- FeO2H2F [Cc, monoclinic]: r²SCAN+U D_calc 3.59 g/cm3, signed distance to the hull of all other phases (positive above) -5 meV atom⁻¹
- titanium nitride fluoride [Pbcm, orthorhombic]: HSE06 hybrid DFT enthalpy of formation -2.38 eV per atom
- MnBe4N4F [I-4, tetragonal]: r²SCAN+rVV10 enthalpy of formation -1.27 eV per atom
- LuSBr [Pmmn, orthorhombic]: r2SCAN meta-GGA D_calc 5.41 g/cm3, atomisation energy per atom 5.11 eV per atom; vs experiment: density = 5.67 g/cm³ (FeOCl type, X-ray density)
- Ni4BaSe6 [C2/m, monoclinic]: r2SCAN meta-GGA D_calc 5.70 g/cm3, signed distance to the hull of all other phases (positive above) 77 meV atom⁻¹, atomisation energy per atom 3.91 eV per atom
- KSbCl6 [R-3, rhombohedral]: DFT (PBE) enthalpy of formation -1.07 eV per atom
- tetragonal lanthanum oxyfluoride: PBEsol, quasi-harmonic to first order direction-averaged linear CTE at 300 K from PBEsol 14.1 ppm/°C, linear thermal expansivity α averaged from 300 K to 1000 K using the PBEsol functional 15.1 ppm/°C, thermodynamic Gruneisen parameter γ_th from PBEsol at T = 300 K 2.08, axial thermal expansivity α_a at T = 300 K using the PBEsol functional 13.3 ppm/°C, axial thermal expansivity in the b direction at 300 K from DFT-PBEsol 13.3 ppm/°C, CTE ∥ c at 300 K (PBEsol) 15.7 ppm/°C
- phenacite (beryllium silicate): HSE06 hybrid DFT enthalpy of formation -2.90 eV per atom; vs experiment: formation enthalpy = -2143 kJ/mol (phenacite, 298 K)
- Ag2BaSiSe4 [I-42m, tetragonal]: HSEsol calculated minimum direct energy gap 1.76 eV, D_calc 5.70 g/cm3, signed distance to the hull of all other phases (positive above) -22 meV atom⁻¹; vs experiment: density = 5.631 g/cm³ (tetragonal, calculated from X-ray cell)
- Ta2NaH7 [Cmcm, orthorhombic]: DFT (PBE) total magnetic moment per atom 0.00 Bohr magnetons per atom
- Hg3S2F2 [I213, cubic]: HSE06+D3 volume per atom 19.0 Å³ per atom; vs experiment: volume = 19.26 Å³/atom (diffraction)
- K3LuCl6 [R3]: DFT (PBE) enthalpy of formation -2.15 eV per atom
- double perovskite WCdBa2O6 [Fm-3m, cubic]: r2SCAN meta-GGA high-frequency dielectric constant ε_∞ (r2SCAN) 4.44
- Cd3Bi2O6 [P-1, triclinic]: r2SCAN meta-GGA D_calc 7.87 g/cm3, signed distance to the hull of all other phases (positive above) 94 meV atom⁻¹, atomisation energy per atom 3.44 eV per atom
- Mn2CsF5 [Pmmm, orthorhombic]: r2SCAN meta-GGA enthalpy of formation -2.89 eV per atom
- InScS3 [Fddd, orthorhombic], ISPIN = 1: r2SCAN meta-GGA calculated minimum direct energy gap 1.55 eV